Simulation summary

Q: What does revTPSS give for orthorhombic MnFeCo₂Ni₄ [Pmm2] (biaxially strained by -3% in the (001) plane)?
A: The net magnetization is 1.47 μ_B/atom.

Task: estimate the DFT (PBEsol) result for UWB4 [Cmmm] (+1% biaxial strain in the (001) plane) (remark: doubtful).
Answer: highest spin moment of any atom 0.571 μB

Task: estimate the hybrid DFT (HSE06) result for hexagonal Sc₃NiGa₃Ge₂ [P-62m].
Answer: V/N 16.8 A^3/atom

Q: What does BLYP give for ScY2AlGaN5 [Cm] (remark: doubtful)?
A: The electron effective mass m* is 1.07 m₀.

Q: What does DFT (r2SCAN) give for Ba4CuAgAu2O8 [I4/mmm] (at 2.5 GPa)?
A: The change in cell volume is -3.130 %.

Task: estimate the DFT (r2SCAN) result for tetragonal Rb₂GeClBr₅ [I4mm].
Answer: computed bandgap energy 1.15 eV

Task: estimate the DFT (PBEsol) result for triclinic ordered RbTe₀.₅Se₀.₅S₂ [P1].
Answer: electron effective mass m* 0.87 m₀

Q: What does LDA (VWN) give for tetragonal Fe₆GaCd [P4/mmm] (with the lattice vectors of Fe₆GaIn)?
A: The computed bandgap energy is 0.00 eV.

Task: estimate the SevenNet-0 (machine-learned potential) result for orthorhombic HfMoFe [Imma] (remark: without LO-TO splitting).
Answer: highest optical phonon frequency at Γ 264 cm⁻¹

Task: estimate the DFT (r2SCAN) result for rhombohedral MgHg₂Be₂Te₅ [R3m] (under 3 GPa pressure).
Answer: electron effective mass m* 0.13 m₀

Q: What does DFT (r2SCAN) give for triclinic Ag₃Ga₂FeSeS₅ [P1]?
A: The net magnetization is 0.42 μ_B/atom.

Task: estimate the HSE06+D3(BJ) result for 4Hb-tantalum disulfide [P6₃/mmc] (biaxially strained by +1% in the (0001) plane).
Answer: electronic DOS in a window of about ±0.4 eV centered on the Fermi energy 0.423 states/eV per atom

Q: What does DFT (r2SCAN) give for cubic KYHfTiO₆ [F-43m]?
A: The electron effective mass m* is 0.55 m₀.

Task: estimate the DFT (r2SCAN) result for monoclinic ordered Cu₂Zn₀.₅Cd₀.₅GeSSe₃ [Cm] (under 3 GPa pressure).
Answer: computed direct band gap 0.370 eV

Task: estimate the DFT (r2SCAN) result for tetragonal TaW₄Cr₄ [I4/mmm] (under 3 GPa pressure).
Answer: electronic DOS in a window of about ±0.2 eV centered on the Fermi energy 0.493 states/eV per atom

Q: What does DFT-LDA give for orthorhombic Pb₅Sn₂S₇ [Immm] (with the lattice vectors of Pb₅Sn₂Se₇)?
A: The computed bandgap energy is 0.28 eV.

Task: estimate the BLYP result for rhombohedral Hf₂V₃Rh [R-3m].
Answer: V/N 16.9 A^3/atom

Q: What does HSE06+D3 give for monoclinic C₆H₁₄N₄O₆ [P2₁/c] (biaxially strained by +3% in the (100) plane)?
A: The computed direct band gap is 4.785 eV, the directionally averaged hole effective mass (harmonic mean) is 6.111 m₀, the E_strain is 0.861 meV atom⁻¹ and the mean in-plane stress σ_∥ (positive = tensile) is 0.573 GPa.

Task: estimate the DFT-LDA result for tetragonal Ni₂PdAl [P4/mmm] (remark: doubtful: it includes the strain energy of another functional's geometry).
Answer: ΔE_f -0.49 eV per atom

Q: What does EAM (force field) give for tetragonal Ti₂AuAg [I4/mmm]?
A: The bulk elastic modulus is 119 GPa.

Task: estimate the vdW-DF3-opt1 result for vacancy-ordered double perovskite cesium hexachloroplatinate (uniaxial strain ∥ [110]: +0.8%).
Answer: V/N 28.2 A^3/atom
When unstrained Cs2PtCl6 (Fm-3m) is measured, the volume is 29.41 Å³/atom (diffraction).

Task: estimate the DFT (r2SCAN) result for hexagonal Sc₂V₃Fe [P6₃/mmc].
Answer: electronic DOS in a window of about ±0.4 eV centered on the Fermi energy 1.471 states/eV per atom

Task: estimate the MACE-MPA-0 (machine-learned potential) result for tetragonal Au₂InO₄ [I4₁/a].
Answer: Voigt–Reuss–Hill shear modulus 40.01 GPa, E_Hill 108.0 GPa, elastic stiffness constant C11 199.4 GPa, elastic stiffness constant C12 103.4 GPa, elastic stiffness constant C13 79.01 GPa and elastic stiffness constant C33 164.3 GPa

Task: estimate the PET-OMat-S (machine-learned potential) result for tetragonal AuCuPS₄ [I-4] (remark: without LO-TO splitting).
Answer: highest optical phonon frequency at Γ 486 cm⁻¹

Task: estimate the DFT (r2SCAN) result for orthorhombic Ca₂Pt₂Hg [Immm] (with the lattice vectors of Ca₂Pt₂Zn).
Answer: bulk elastic modulus 118 GPa

Task: estimate the DFT (r2SCAN) result for orthorhombic perovskite strontium zirconate [Pnma] (uniaxial strain ∥ [100]: +1.2%).
Answer: E_strain 1.336 meV atom⁻¹ and σ_uniaxial (tensile > 0) 2.577 GPa

Q: What does r2SCAN+D3(BJ) give for C22F14 [P21/c] (-2% biaxial strain in the (010) plane)?
A: The directionally averaged hole effective mass (harmonic mean) is 2.363 m₀.

Q: What does DFT (r2SCAN) give for HgZnSe2 [Pmc21]?
A: The computed bandgap energy is 0.40 eV.

Task: estimate the DFT-LDA result for orthorhombic C₇H₉N [Fdd2] (remark: doubtful: it includes the strain energy of another functional's geometry).
Answer: ΔE_f -0.12 eV per atom

Task: estimate the DFT (r2SCAN) result for orthorhombic In₂Al₂NSb₃ [Pmm2].
Answer: V/N 26.1 A^3/atom

Task: estimate the DFT (r2SCAN) result for rhombohedral Pb₂HgZn₂Te₅ [R3m].
Answer: V/N 36.4 A^3/atom

Q: What does EAM (force field) give for FePtNi4 [Cmmm]?
A: The min. optical phonon freq. at Γ (imag. as negative) is 133.1 cm⁻¹.